First-principles data

Measurements on Nb3Se12I (P4/mnc) find a volume of 26.91 Å³/atom (diffraction). Calculations on tetragonal Nb3Se12I (P4/mnc, No. 128) with PET-OMat-S (machine-learned potential) yield a cell volume per atom of 29.5 Å³/atom.

With r2SCAN meta-GGA, we obtain for orthorhombic La2CoIn (Cmcm, No. 63) a cell volume per atom of 27.2 Å³/atom.

When LaN (Fm-3m) is measured, the volume is 18.62 Å³/atom (diffraction). Calculations on rock-salt LaN (Fm-3m) with MACE-MPA-0 (machine-learned potential) yield a cell volume per atom of 18.6 Å³/atom.

Calculations on monoclinic BeMg2TeSeS (Cm, No. 8) with HSE06 hybrid DFT yield a cell volume per atom of 23.9 Å³/atom.

Calculations on orthorhombic ScMo5 (Cmmm, No. 65) with r2SCAN meta-GGA yield a cell volume per atom of 16.2 Å³/atom.

Calculations on rhombohedral Mg2InN (R-3m, No. 166) with r2SCAN meta-GGA yield a cell volume per atom of 16.9 Å³/atom.

With DFT-LDA, we obtain for tetragonal CsBrF (I4/mmm, No. 139) a cell volume per atom of 27.7 Å³/atom.

Calculations on orthorhombic Sc2Mn2Fe3CoC2 (Fmmm, No. 69) with PET-OMat-S (machine-learned potential) yield a cell volume per atom of 11.4 Å³/atom.

With DFT (PBEsol), we obtain for orthorhombic Ti3Co (Imm2, No. 44) a cell volume per atom of 14.8 Å³/atom.

Calculations on monoclinic tin(II) iodide (C2/m, No. 12) with rVV10 yield a cell volume per atom of 39.3 Å³/atom.

With DFT (PBEsol), we obtain for monoclinic La3ScN2O3 (Cm, No. 8) a cell volume per atom of 17.3 Å³/atom.

Measurements on CdIn2O4 (Fd-3m) find a volume of 13.75 Å³/atom (diffraction). With r2SCAN meta-GGA, we obtain for spinel CdIn2O4 (Fd-3m) a cell volume per atom of 13.9 Å³/atom.